Simulation summary

trigonal LiScSeTe in P3m1; WC; cell volume per atom 25.0 Å³/atom
rhombohedral LaAlO3 in R-3c; DFT (r2SCAN); cell volume per atom 10.9 Å³/atom; vs lab value: volume = 11.05 Å³/atom (diffraction)
tetragonal Hf$_2$Zr$_8$CuAu in I4/mmm; DFT (r2SCAN); cell volume per atom 21.7 Å³/atom
orthorhombic Zr$_2$MgIn in Pmmm; DFT (PBEsol); cell volume per atom 21.2 Å³/atom
rhombohedral La$_4$Lu in R-3m, at 2 GPa; PET-MAD-S 1.6 (machine-learned potential); cell volume per atom 32.5 Å³/atom
tetragonal Zr$_2$SiAsTe$_2$ in P-4m2, (001) biaxial strain, ε = +2.25%; BEEF-vdW; cell volume per atom 24.7 Å³/atom
wurtzite AlP in P6$_3$mc, at 3 GPa; AM05; cell volume per atom 19.9 Å³/atom
MnNi5 in Cmmm; r2SCAN+rVV10; cell volume per atom 10.8 Å³/atom
L12 MnNi$_3$, +2% [110] uniaxial strain; DFT (PBEsol); cell volume per atom 10.9 Å³/atom; vs lab value: unstrained MnNi3 (Pm-3m): volume = 11.60 Å³/atom (diffraction)
rhombohedral Ga$_4$AlPAs$_4$ in R3m; PET-OMat-S+D3(BJ) (machine-learned potential); cell volume per atom 22.4 Å³/atom
tetragonal YAg$_2$Zn$_2$ in I4/mmm; HSEsol; cell volume per atom 19.0 Å³/atom
L12 NiPt3 in Pm-3m; hybrid DFT (HSE06) (remark: doubtful); cell volume per atom 14.4 Å³/atom
monoclinic Cd$_4$SSe$_2$Te in Cm; SevenNet-0 (machine-learned potential); cell volume per atom 30.4 Å³/atom
tetragonal TaVCrRu in P4mm; MACE-MPA-0 (machine-learned potential); cell volume per atom 14.2 Å³/atom
orthorhombic Al$_5$Sb$_3$Se$_3$ in Pmm2; DFT (LDA); cell volume per atom 27.4 Å³/atom
cubic Er$_3$InO in Pm-3m; DFT (r2SCAN); cell volume per atom 21.5 Å³/atom
monoclinic Ti$_4$NbWAl$_6$ in C2/m; PET-OMat-S (machine-learned potential); cell volume per atom 16.1 Å³/atom
ZrTa2C in Cmmm; DFT (PBEsol); cell volume per atom 15.9 Å³/atom
monoclinic MoW$_3$C$_4$ in Cm; hybrid DFT (HSE06); cell volume per atom 11.1 Å³/atom
orthorhombic AlTeS in Cmcm, at 4.5 GPa; hybrid DFT (HSE06); cell volume per atom 21.3 Å³/atom
orthorhombic Sr$_3$AsBi in Pmmn; DFT (LDA); cell volume per atom 34.0 Å³/atom
monoclinic Ag$_2$CdSiSSe$_3$ in Cm, (001) biaxial strain, ε = +2%; DFT (PBEsol); cell volume per atom 24.3 Å³/atom
tetragonal MgY$_2$SnN$_4$ in I-42m; HSE12s; cell volume per atom 16.0 Å³/atom
triclinic Ba$_4$Ra$_2$As$_3$I$_3$ in P-1; DFT (PBEsol); cell volume per atom 41.4 Å³/atom